{"compound": "InAl3N4", "space_group": "P3m1, No. 156", "system": "under 2 GPa pressure", "method": "GW (G0W0@PBE)", "theoretical minimum direct band gap [eV]": 2.624}
{"compound": "θ-aluminium oxide", "space_group": "C2/m, No. 12", "system": "uniaxial strain ε = +0.8% along [010]", "method": "DFT (LDA)", "theoretical minimum direct band gap [eV]": 5.018, "measured": "unstrained Al2O3 (R-3c): band gap 8.8 eV"}